Calculated properties

Er₂TiS₅ (Pnma) was studied in r2SCAN+rVV10 (remark: 4f moments left out), where its total magnetic moment per atom equals 0.00 μ_B/atom. Within r2SCAN, Cr2Te3 (P-31c) is found to have a total magnetic moment per atom of 1.21 μ_B/atom. Experiment gives it a net moment of 0.8 μB/atom (from magnetisation measurements).